Simulation summary

1. C18H20N2NiO4 (space group P-1): r2SCAN+rVV10 volume 8.6 Å³ per atom [lab value: volume = 9.30 Å³/atom (293 K, diffraction)]
2. Nb₁₃Rh₃ (space group No. 38): r²SCAN volume 17.2 Å³ per atom